Calculated properties

[DFT (PBEsol)] Ba2 Fe1 O5 [#107], uud spin arrangement: mean distance to the nearest neighbour = 1.981 Å
[MACE-MPA-0 (machine-learned potential)] Co1 Cr1 Ge3 Mn3 [#182]: formation energy = -0.11 eV/atom
[HSE06+D3(BJ)] C6H3F5O3Se [P-1], at 1.5 GPa: volume = 10.7 Å³/atom
[r2SCAN meta-GGA] WTa [Cmme], on the lattice of WMo: mean distance to the nearest neighbour = 2.701 Å, mean distance from the Ta site to its 8 nearest neighbours = 2.758 Å
[rSCAN] Pd2PtCd2Se8 [C2/m]: density of states within about 0.4 eV of the Fermi level = 0.273 states/eV per atom
[r2SCAN+D3(BJ)] CH2ClI [#33] (remark: without LO-TO splitting): highest zone-center phonon = 3208 cm-1
[DFT (PBEsol)] Mg2 Tl1 Y3 [#164]: formation energy = -0.25 eV/atom
[DFT (PBEsol)] Ge1 Hf1 Si1 Ta1 [#11]: volume = 16.5 Å³/atom
[DFT (PBEsol)] MnNF [Pmn21], at 4 GPa (remark: doubtful: it relaxed to a cell whose proportions differ from the given one's by over 8%): volume = 9.4 Å³/atom
[r2SCAN-L] Bi2Ir2O7 [Fd-3m], +0.75% biaxial strain in the (111) plane: volume = 12.9 Å³/atom
[HSE06 hybrid DFT] TiAl2 [Cmmm], +0.75% biaxial strain in the (100) plane: calculated band gap = 0.00 eV
[DFT (PBEsol)] rock-salt sodium fluoride, -0.8% (001) biaxial strain (remark: without LO-TO splitting): highest zone-center phonon = 260 cm-1 [observed: unstrained NaF (Fm-3m): highest zone-centre phonon 250.5 cm⁻¹]
[r2SCAN meta-GGA] Al1 As2 Ga3 N2 [#6], -1% (001) biaxial strain: density of states within about 0.2 eV of the Fermi level = 0.024 states/eV per atom, energy relative to the unstrained cell = 2.238 meV/atom, mean in-plane stress, positive in tension = -2.178 GPa
[PET-OMAD-S (machine-learned potential)] Al1 Au1 In5 N7 [#160]: volume = 11.9 Å³/atom
[r2SCAN meta-GGA] γ′-tetracobalt nitride, external pressure of 16 GPa: volume = 9.6 Å³/atom
[HSE06 hybrid DFT] calcium zinc oxysulfide (CaZnOS) [#186]: calculated smallest direct gap = 4.131 eV [observed: band gap 4.27 eV (powder, diffuse reflectance)]
[r2SCAN+D3(BJ)] bismuth diselenide (BiSe2) [#12], +0.75% (001) biaxial strain: electron effective mass = 0.22 m_e
[PBEsol0] Ba2 Bi2 O5 [#14]: onset of strong absorption (10 per μm) = 4.562 eV, reflectance at 589 nm = 13.47 %, refractive index at 589 nm = 2.160, extinction coefficient at 589 nm = 0.000, refractive index at 193 nm = 2.507, extinction coefficient at 193 nm = 1.256
[r2SCAN meta-GGA] Ag1 Al1 Ca2 Te4 [#121]: bulk modulus = 33 GPa
[DFT-LDA] C3 Si1 W8 [#166]: density of states within about 0.4 eV of the Fermi level = 0.601 states/eV per atom
[PBEsol+DMFT] Pt5Ni3 [R-3m]: largest lasting moment of a d shell in the paramagnet = 0.540 μB, largest instantaneous moment of a d shell = 1.067 μB, mass enhancement of the quasiparticles = 2.023
[r2SCAN meta-GGA] VZnHgGa [Pmma]: density = 10.22 g/cm³, mean distance to the nearest neighbour = 2.675 Å
[DFT (PBEsol)] O3 Pb1 Pt1 [#63] (remark: doubtful: two programs disagree under PBEsol): bulk modulus = 129 GPa
[DFT (PBEsol)] Rb3TcO4 [I-42m], -2% uniaxial strain along [100]: calculated band gap = 0.89 eV
[PBE+U] Co1 F6 Li1 Tl2 [#15]: volume = 15.1 Å³/atom
[DFT (PBEsol)] Ag1 In2 Sc1 [#221]: density of states within about 0.4 eV of the Fermi level = 0.543 states/eV per atom, energy relative to the Fm-3m order = -3.147 meV/atom
[DFT (PBEsol)] GaAlB2P4 [P3m1] (remark: doubtful: the gap is so narrow that the bands may be inverted): electron effective mass = 0.40 m_e
[DFT-LDA] Pt4Co4Al [I4/mmm]: volume = 12.6 Å³/atom
[r2SCAN meta-GGA] C15 NbCo2, uniaxial strain ∥ [111]: -3.6%: volume = 12.2 Å³/atom [observed: unstrained NbCo2 (Fd-3m): volume 12.95 Å³/atom (diffraction)]
[DFT (PBEsol)] I1 La1 O4 Y2 [#123]: calculated smallest direct gap = 1.969 eV
[rev-vdW-DF2] zinc(II) selenide (ZnSe) [#225]: density of states within about 0.2 eV of the Fermi level = 0.376 states/eV per atom, mean Fermi velocity = 4.679 10⁵ m/s, energy relative to the R-3m structure = 112.6 meV/atom
[HSE06 hybrid DFT] CoNi2Cu2Al5 [P4mm]: density of states within about 0.2 eV of the Fermi level = 0.195 states/eV per atom, spin polarisation near the Fermi level = -7.25 %, shear modulus (Hill average) = 82.79 GPa, Young's modulus (Hill average) = 208.3 GPa, elastic constant C11 = 210.5 GPa, elastic constant C12 = 118.8 GPa